Formula; Space group; System; Functional; Remark; Magnetization M [Bohr magnetons per atom]; observed
VTa2O6; #65; -; DFT (PBE); -; 0.28; -
CoIr; #166; -2.4% [0001] uniaxial strain; DFT (PBE); -; 0.00; -
T-phase FeBiO3; -; -; LDA+U; -; 0.00; FeBiO3 (perovskite): saturation moment per atom = 0.01 μB (in a saturating field, 5 K, weak ferromagnetism of canted antiferromagnet, epitaxial film, SQUID magnetometry)
Pd5PtMn2; #123; biaxial ε∥ = -1.6%, (110) plane; DFT (PBEsol); -; 1.06; -
Cu7Co2Fe3; #115; -; RPBE; -; 0.95; -
V2GdLaO6; #123; pressurized to 4 GPa; HSEsol; "not the ground state; doubtful"; 1.10; -
SrCdRuO4; I4mm; -; HSE06 hybrid DFT; doubtful; 0.29; -
VNb3O8; #65; -3% [010] uniaxial strain; vdW-DF; not the ground state; 0.29; -
CoRu; #166; -; WC; "not the ground state; doubtful"; 0.23; -
TiNb2O6; #164; -; DFT-LDA; -; 0.20; -
Zn5Ce; #191; biaxial ε∥ = +2.4%, (11-20) plane; DFT-LDA; -; 0.11; -
Co3OsZr2; #166; -; DFT (PBE); -; 0.18; -
MnCs2S2; #72; +1.5% [001] uniaxial strain; DFT (PBEsol); -; 1.00; -
VNbSe4; P-6m2; -; DFT-LDA; -; 0.10; -
CoMn3O4; #166; -; DFT (PBEsol); -; 1.99; -
MoK3Br6; #225; -; r2SCAN meta-GGA; -; 0.30; -
ordered Sr0.5Ca0.5RuO3; #121; -; DFT-LDA; -; 0.24; -
VCsBr3; #194; biaxial ε∥ = -3%, (0001) plane; DFT (PBEsol); -; 0.60; -
Rh20GdCa3Sb6; #160; -; PBE+U; -; 0.23; -
ReSeTe; #187; -; DFT-LDA; -; 0.00; -
antiperovskite PdFe3N; -; biaxial ε∥ = -1.2%, (001) plane; DFT (PBE); -; 1.63; -
B2 MnAu; Pm-3m; -1.5% biaxial strain in the (111) plane; AM05; -; 0.00; -
NiCoGeSi; #25; uniaxial ε_[100] = -2.25%, ε⊥ = 0; DFT (PBEsol); -; 0.10; -
AlZnCuFe; #99; pressurized to 8 GPa; RPBE; -; 0.52; -
NaNdBiI; P4/mmm; -; r²SCAN+rVV10; -; 0.82; -
AgNi4Co3; #10; -; WC; -; 0.96; -
NiCu2AgF7; #2; -; r2SCAN meta-GGA; -; 0.09; -
PtMnSb; #216; -; SCAN; -; 1.38; saturation moment per atom = 1.38 μB (C1b, 0 K, slowly cooled from 850 C, ordered)
CuGaCr2Se6; R3; -0.5% uniaxial strain along [0001]; DFT (PBE); -; 0.44; -
PbFe2SnO6; R3; -2.4% uniaxial strain along [0001], other dimensions held; PBE+U; -; 0.00; -
CuVTeSe; Pmm2; -; TPSS; -; 0.50; -
MnFe4B2P; I4/mcm; -4.5% biaxial strain in the (100) plane; DFT-LDA; -; 0.62; unstrained MnFe4B2P (alloy, tetragonal Cr5B3 type, I4/mcm): saturation moment per atom = 0.9387 μB (5 K, SQUID magnetometry)